PBEsol gives the gallium aluminum nitride Ga₂AlN₃ (#44) a mean electron effective mass of 0.21 electron masses. MACE-MPA-0 (machine-learned potential) predicts that TaNbO4 (Cmmm) (at 20 GPa) has a volume of 11.3 Å³ per atom. r²SCAN gives the tin strontium titanium oxide SnSrTi₂O₆ (#225) (remark: doubtful) a mean electron effective mass of 0.64 electron masses. r²SCAN gives D0a Ni₃Nb (biaxially strained by +2.4% in the (010) plane) a density of states within about 0.2 eV of the Fermi level of 0.623 states/eV per atom, an energy relative to the unstrained cell of 16.76 meV/atom and a mean in-plane stress, positive in tension of 9.377 GPa. LAK predicts that Hf₃Zr₃AlPb intermetallic (#148) has a density of states within about 0.4 eV of the Fermi level of 1.028 states/eV per atom. MACE-MPA-0 (machine-learned potential) predicts that ZrCd intermetallic (#129) has a formation energy of -0.13 eV per atom. Measurements on CrSe (P63/mmc) find a = 3.691, c = 6.031 Å (NiAs type) and a density of 6.1 g/cm³. PBE gives NiAs-type CrSe (remark: not the ground state) a lattice constant a of 3.770 Å, a lattice constant c of 6.116 Å, a density of 5.778 g/cm³, a mean distance to the nearest neighbour of 2.660 Å, a shortest distance from Se to its first shell of neighbours of 2.660 Å and a longest distance from Se to its first shell of neighbours of 2.660 Å. PBEsol predicts that SnCs₂Br₄Cl₂ (#139) (in the Rb₂SnBr₄Cl₂ lattice) has a calculated smallest direct gap of 1.352 eV. PW91 gives InBSb2 (R3m) a density of states within about 0.2 eV of the Fermi level of 0.180 states/eV per atom and a mean Fermi velocity of 4.326 10⁵ m/s. PBEsol predicts that Sr2HfMnO6 (P4/mmm) (-1.2% biaxial strain in the (001) plane) (remark: not the ground state) has a net magnetic moment of 0.30 μB per atom. In the lab, unstrained GaSe (P63/mmc) shows a volume of 24.13 Å³/atom (diffraction). LDA gives 3R-GaSe (biaxially strained by +1.5% in the (0001) plane) a volume of 24.1 Å³ per atom. PET-MAD-S 1.6 (machine-learned potential) predicts that BeNi intermetallic (#221) (biaxially strained by +1.6% in the (001) plane) has a volume of 8.8 Å³ per atom. PW91 predicts that a sheet of NiO (+1% biaxial strain in its plane) has a net magnetic moment of 0.60 μB per atom. r²SCAN gives Hg2STe (P63mc) a volume of 30.8 Å³ per atom. PBE gives the sodium palladium carbide Na₂PdC₂ (#164) (biaxially strained by +2% in the (0001) plane) a mean electron effective mass of 0.23 electron masses. PW91 gives SiIn (#216) (remark: doubtful: it includes the strain energy of another functional's geometry) a formation energy of 0.48 eV per atom. HSEsol predicts that FeSb2S4 (Pnma) (at 3 GPa) (remark: doubtful) has a calculated band gap of 1.33 eV. PBEsol predicts that the cadmium mercury selenide Cd₅HgSe₆ (#8) has a shortest distance from Se to its first shell of neighbours of 2.636 Å and a longest distance from Se to its first shell of neighbours of 2.660 Å. PBEsol predicts that ScInO3 (R3c) (+0.5% biaxial strain in the (10-10) plane) has a lowest optical phonon at the zone centre (negative if imaginary) of 137.9 cm⁻¹. LDA gives ordered Si₀.₅Ge₀.₅ (#8) (P = 3 GPa) a volume of 21.1 Å³ per atom. PET-OMat-S (machine-learned potential) predicts that ordered PtGe₀.₂₅Si₀.₇₅ (#6) has a volume of 15.7 Å³ per atom. PBE gives the lead lanthanum vanadium oxide Pb₂LaVO₆ (#25) a calculated band gap of 1.44 eV. PET-MAD-S 1.6 (machine-learned potential) gives the hafnium tantalum niobium carbide HfTa₂NbC₄ (#8) (remark: without LO-TO splitting) a highest zone-center phonon frequency of 649 cm⁻¹. Measurements on unstrained Sn (white tin, I41/amd) find a density of 7.29 g/cm³ (288 K). PBEsol predicts that hexagonal diamond Sn (#194) (biaxially strained by -3% in the (112̄0) plane) has a lattice constant a of 4.536 Å, a lattice constant c of 7.349 Å, a density of 5.867 g/cm³, a mean distance to the nearest neighbour of 2.784 Å, a shortest distance from Sn to its first shell of neighbours of 2.784 Å and a longest distance from Sn to its first shell of neighbours of 2.806 Å.